Computed values

- GaBP2 in P-4m2: GGA-PBEsol density 3.824 g cm⁻³, mean nearest-neighbour (NN) spacing 2.103 Å, B–neighbour distance averaged over the 4 closest atoms 2.041 Å, Ga–neighbour distance averaged over the 4 closest atoms 2.290 Å
- SiC in No. 40, (100) surface, 8.6 Å thick film: r²SCAN E_vac − E_CBM 5.11 eV; vs observed: SiC (4H, P63mc): electron affinity 3.7 eV (approximate)
- ZrSnS4 in No. 164: r2SCAN+D3(BJ) calculated largest energy gap near the Fermi level 1.241 eV, calculated HOMO-LUMO gap 1.241 eV
- ordered Ge1.5Si1.5N4 in No. 6: PW91 calculated largest energy gap near the Fermi level 3.405 eV, calculated HOMO-LUMO gap 3.405 eV
- perovskite BaSnO3: GGA-PBE atomic volume 14.6 Å³ per atom; vs observed: volume 13.87 Å³/atom (diffraction)
- PdAuSn2 in P-3m1, (11-20) surface, 4.2 Å film: MACE-MPA-0 (machine-learned potential) surface energy γ 0.62 J/m^2
- Sc2Al in No. 194, (11-20) surface, 12.2 Å thick film: GGA-PBE mean nearest-neighbour (NN) spacing 2.906 Å, slab thickness d between the centres of the outermost atoms 10.11 Å, shortest interatomic contact 2.788 Å
- zinc blende Si0.5Ge0.5: GW (G0W0 from PBE) calculated E_g 0.98 eV; vs observed: Si0.5Ge0.5 (alloy, amorphous): optical gap 1.45 eV (film, hydrogenated a-Si,Ge:H, about 50 at.% Ge, glow discharge, Tauc plot)